AuAg2Sb3 (Fmm2) / GGA-PBEsol / cell volume per atom: 21.8 A^3/atom
tetragonal ordered Hf0.25Zr0.75O2 (P-42m) / SevenNet-0+D3(BJ) (machine-learned potential) / cell volume per atom: 11.4 A^3/atom
TiCo2Bi (Fm-3m) / LDA / cell volume per atom: 13.9 A^3/atom
trigonal LiNbS2 (P-3m1) / SevenNet-0 (machine-learned potential) / cell volume per atom: 15.9 A^3/atom [expt.: LiNbS2 (P63/mmc): volume 15.49 Å³/atom (diffraction)]